Simulation summary

- ordered Hf0.25Zr0.5Ti0.25Si (Pmm2, no. 25), at 3 GPa: DFT (PBEsol) mean atomic volume 16.4 Å³ per atom
- ZnTe (F-43m), +0.8% biaxial strain in the (001) plane: PET-OMAD-S (machine-learned potential) mean atomic volume 28.2 Å³ per atom; vs experiment: unstrained ZnTe (F-43m): volume = 28.22 Å³/atom (diffraction)